CHGNet 0.3.0 (machine-learned potential) gives NaNiO2 in Pmmn a volume per atom of 10.3 A^3/atom. When NaNiO2 (C2/m) is measured, the volume is 9.98 Å³/atom (diffraction).
BEEF-vdW gives W3Pt in Pm-3n, cubic a volume per atom of 16.1 A^3/atom.
PET-OMat-S (machine-learned potential) gives Mg2ZnCdS4 in Cm, monoclinic a volume per atom of 23.1 A^3/atom.
LDA gives BiSbSe2Te in R3m, rhombohedral a volume per atom of 28.5 A^3/atom.
PBEsol predicts that Mo5WSi2 in P-4m2, tetragonal has a volume per atom of 14.4 A^3/atom.
MACE-MPA-0 (machine-learned potential) predicts that Pt5PdCu6 in P2/m, monoclinic has a volume per atom of 13.8 A^3/atom.
EAM (force field) gives Pt2AuCu in P63/mmc, hexagonal a volume per atom of 14.5 A^3/atom.
PET-OMat-S (machine-learned potential) gives GaAlTe3 in Cc, monoclinic a volume per atom of 33.1 A^3/atom.
HSE06 gives Ag2In2TeSe3 in C2, monoclinic a volume per atom of 29.7 A^3/atom.
r2SCAN gives Ti4SiGeW2C8 in Cm, monoclinic a volume per atom of 12.5 A^3/atom.
rigid-ion Morse (force field) gives Ba2SrCaTi4O12 in I4mm, tetragonal (remark: doubtful) a volume per atom of 12.3 A^3/atom.
r2SCAN gives TlCNS in Pbcm a volume per atom of 21.6 A^3/atom.
LAK gives Ta3Os in P4/mmm, tetragonal a volume per atom of 17.6 A^3/atom.
PBEsol predicts that KRhSe2 in P-3m1, trigonal has a volume per atom of 22.6 A^3/atom.
HSEsol gives Ta2Ru5Rh in Amm2 a volume per atom of 14.0 A^3/atom.
PBEsol gives Co5Cu in P-6m2, hexagonal a volume per atom of 10.5 A^3/atom.